Simulation summary

formula & symmetry & case & theory & remark & result & experimental value \\
\hline
zb-ZnO:Cd with Cd on 16.7% of cation sites & - & stress-free, Zn₄₀Cd₈O₄₈ SQS supercell, one configuration & r²SCAN+rVV10 & not checked against measurements & cell length a 4.619 Å & - \\
Mn5Si3-type Y₅Si₃ & - & - & r2SCAN & - & cell length a 8.455 Å; c-axis lattice parameter 6.400 Å & a = 8.42 Å \\
Ba₅Ga₅Sn & P6̄m2, #187 & - & r2SCAN & - & cell length a 6.039 Å; c-axis lattice parameter 10.899 Å & a = 5.995, c = 10.86 Å (diffraction) \\
wurtzite GaN alloyed with Lu at 8.33% of the cation sites & - & (0001) film, in-plane biaxial strain -3%, a single quasi-random Ga₄₄Lu₄N₄₈ configuration & r²SCAN+rVV10 & not checked against measurements & cell length a 3.125 Å; c-axis lattice parameter 5.304 Å & - \\
Li and Ta co-doped wurtzite AlN (4.17% and 4.17% of cation sites, respectively) & - & stress-free, Al₄₄Li₂Ta₂N₄₈ SQS supercell, one configuration & r2SCAN & not checked against measurements & cell length a 3.132 Å; c-axis lattice parameter 4.983 Å & - \\
Y₃Pd₄ & R3̄, #148 & - & r2SCAN & - & a (hexagonal axes) 13.204 Å; c (hexagonal axes) 5.725 Å & - \\
Mg/Zr co-substituted wurtzite-type AlN with cation fractions x_Mg = 12.5% and x_Zr = 12.5% and the dopants fully segregated to every second cation plane normal to [0001] & - & no external stress, supercell composition Al₃₆Mg₆Zr₆N₄₈ & r²SCAN+rVV10 & not checked against measurements & cell length a 3.199 Å; c-axis lattice parameter 5.065 Å & - \\
wurtzite AlN with Si on 6.25% of the cation sites and compensating vacancies on 2.08% of the cation sites & - & (0001) film at 0% biaxial strain, one quasi-random Al44Si3N48 cell & r²SCAN+rVV10 & not checked against measurements & cell length a 3.095 Å; c-axis lattice parameter 4.966 Å & - \\
rutile TiO2 with 2 Al for Ti and 1 O vacancy in 8 formula units & - & lowest arrangement found, stress-free, space group Cm, the ideal rutile cell's axes a ≤ b & LDA & not checked against measurements; a lower form of the rutile cell exists & a-axis length 4.504 Å; lattice parameter b 4.504 Å; c-axis lattice constant 2.927 Å; V_cell/Z 29.68 Å^3; largest absolute difference between a cell angle and 90° 1.7 ° & - \\
TiO₂/ZrO₂ superlattice (rutile phase, (110) stacking) & - & 3/1 cation-layer repeat, stress σ = 0, SG Pm, ideal rutile axes, a ≤ b & PBEsol & not checked against measurements; the rutile cell can't hold a distortion that may lower it; functionals give different space groups & a-axis length 4.689 Å; lattice parameter b 4.689 Å; c-axis lattice constant 3.037 Å; V_cell/Z 33.37 Å^3; largest absolute difference between a cell angle and 90° 1.6 ° & - \\
TiO₂:Ga,Cl (rutile, 1 Ga_Ti + 1 Cl_O in 8 f.u.) & - & lowest-energy arrangement identified, zero stress, space group Cm (No. 8), axes of the ideal rutile cell with a ≤ b & PBEsol & not checked against measurements & a-axis length 4.704 Å; lattice parameter b 4.704 Å; c-axis lattice constant 2.970 Å; V_cell/Z 32.77 Å^3; largest absolute difference between a cell angle and 90° 4.1 ° & - \\
Ga/V co-substituted anatase TiO₂ with 1 Ga and 1 V on the Ti sublattice per 8 f.u. & - & most stable ordering identified (P4̄2m), optimized at zero stress, undistorted anatase axes labeled so that a ≤ b & LDA & not checked against measurements & a-axis length 3.715 Å; lattice parameter b 3.715 Å; c-axis lattice constant 9.540 Å; V_cell/Z 32.91 Å^3 & - \\
Hf₀.₅Zr₀.₅O₂ (polar orthorhombic Pca2₁) doped with La on 12.5% of the cation sublattice and charge-balanced by vacancies on 3.12% of O sites & - & (001) film, in-plane biaxial strain +2%, a single quasi-random Hf₁₄Zr₁₄La₄O₆₂ configuration & r²SCAN+rVV10 & not checked against measurements; the polar phase is strongly distorted & cell length a 5.393 Å; lattice constant b 5.214 Å; c-axis lattice parameter 5.096 Å & - \\
vacancy-compensated layered hexagonal GaN (buckling fixed at zero, 12.5 cation% Zn, 4.17% of N sites vacant) & - & stress-free, Ga₄₂Zn₆N₄₆ SQS supercell, one configuration & r²SCAN+rVV10 & not checked against measurements & cell length a 3.333 Å; c-axis lattice parameter 4.641 Å & - \\
Zn-V co-doped h-BN-like AlN (33.3% Zn, 16.7% V of cation sites), constrained to be planar & - & stress-free, Al₂₄Zn₁₆V₈N₄₈ SQS supercell, one configuration & r2SCAN & not checked against measurements & cell length a 3.324 Å; c-axis lattice parameter 4.368 Å & - \\
polar orthorhombic (Pca21) ZrO2 with Ti on 6.25% of the cation sites & - & (001) film at -2% biaxial strain, one quasi-random Zr30Ti2O64 cell & LDA & not checked against measurements & cell length a 5.097 Å; lattice constant b 4.895 Å; c-axis lattice parameter 5.086 Å & - \\